Calculated properties

Within LDA, Co6ZnGe (P4/mmm, tetragonal) (treated as non-magnetic) (remark: doubtful: it includes the strain energy of another functional's geometry) is found to have an energy relative to the ferromagnetic start of 94.56 meV per Co atom.

CoNi2Ge (P4/mmm) was studied in AM05 (remark: doubtful: it includes the strain energy of another functional's geometry), where its formation energy equals -0.23 eV per atom.

BaAu2HfSe4 (I222, orthorhombic) (fixed BaAg2HfSe4 cell) was studied in HSE06, where its computed band gap equals 1.30 eV.

Within PET-OMAD-S (machine-learned potential), TlInSe (C2/m) (remark: without LO-TO splitting) is found to have a highest zone-center phonon of 139 cm⁻¹.

EuNi4Sb2 (I4/mcm) was studied in MACE-MPA-0 (machine-learned potential), where its formation energy equals -0.40 eV per atom.

Ni4Al (I4/m, tetragonal) was studied in r2SCAN, where its formation energy equals -0.29 eV per atom.

C4H3OsO4P (Cc, monoclinic) (fixed C4H3FeO4P cell) was studied in HSE06+D3, where its electron effective mass equals 2.77 electron masses.

Within SevenNet-0 (machine-learned potential), Sr2Ag2SeTeF2 (Cmm2, orthorhombic) is found to have a volume of 22.0 Å³ per atom.

Within PBEsol, Cd3Zn3Se5Te (P3m1, trigonal) ((0001) in-plane biaxial strain of +0.8%) is found to have an electron effective mass of 0.06 electron masses.

ordered Ni4Zn2.5Hg0.5Ge (Cmmm, orthorhombic) (+2.4% biaxial (001) strain at constant perpendicular cell length) was studied in SevenNet-0 (machine-learned potential), where its energy relative to the unstrained cell equals 13.23 meV/atom and its mean in-plane stress, positive in tension equals 6.513 GPa.

Within SevenNet-l3i5 (machine-learned potential), HfTiCl6 (Fm-3m) is found to have a formation energy of -1.65 eV per atom.

Within r2SCAN, La2PdMgSb2O2 (P-4m2, tetragonal) is found to have a volume of 21.8 Å³ per atom.

As measured, unstrained Sn (I41/amd) has a volume of 27.06 Å³/atom (298 K, diffraction). Within HSE06, Sn (Cmcm) (-1.5% biaxial strain in the (001) plane) is found to have a volume of 37.1 Å³ per atom.

Within r2SCAN, CsY2H7 (Cmmm, orthorhombic) is found to have a volume of 16.9 Å³ per atom.

tetragonal SrSnO3 (I4/mcm) was studied in PBEsol, where its onset of strong absorption (10 per μm) equals 3.441 eV, its reflectance at 589 nm equals 14.62 %, its refractive index at 589 nm equals 2.238, its extinction coefficient at 589 nm equals 0.001, its refractive index at 193 nm equals 2.487 and its extinction coefficient at 193 nm equals 0.709.

Within r2SCAN, ZrCr2B4 (Immm, orthorhombic) is found to have a formation energy of -0.49 eV per atom.

Within PBEsol, MgVO3 (Cmcm, orthorhombic) is found to have a formation energy of -2.59 eV per atom.

AlB5N5Sb (P-6m2, hexagonal) was studied in r²SCAN+rVV10, where its formation energy equals 2.32 eV per atom.

LuSF (R-3m, rhombohedral) was studied in r2SCAN, where its electron effective mass equals 0.55 electron masses.

In3GaSe3S (Cm) (+2% biaxial strain in the (100) plane) was studied in r²SCAN+D3(BJ), where its computed band gap equals 0.60 eV.

TaMoCr2C2 (Pm) was studied in LDA, where its density of states within about 0.2 eV of the Fermi level equals 0.741 states/eV per atom.

Within r2SCAN, Rb2K2CdBi2 (R-3m) is found to have a lattice constant a of 6.308 Å, a lattice constant c of 30.10 Å, a density of 3.744 g/cm³ and a mean distance to the nearest neighbour of 3.284 Å.

SrCd2Sb2 (P-3m1, trigonal) (fixed SrCd2As2 cell) was studied in r2SCAN, where its elastic constant C33 equals 113.6 GPa, its elastic constant C44 equals 15.01 GPa, its Poisson's ratio (Hill average) equals 0.379, its longitudinal speed of sound in a polycrystal equals 4.031 km/s, its transverse speed of sound in a polycrystal equals 1.778 km/s and its elastic Debye temperature equals 201.9 K.

Within HSE06, MgHgZn8Se6Te4 (C2) is found to have a formation energy of -0.74 eV per atom.